Calculated properties

CaTaO2N (Pmc21); HSEsol; calculated E_g: 2.60 eV; vs measured: CaTaO2N (orthorhombic perovskite, Pnma): band gap = 2.4 eV (powder, diffuse reflectance)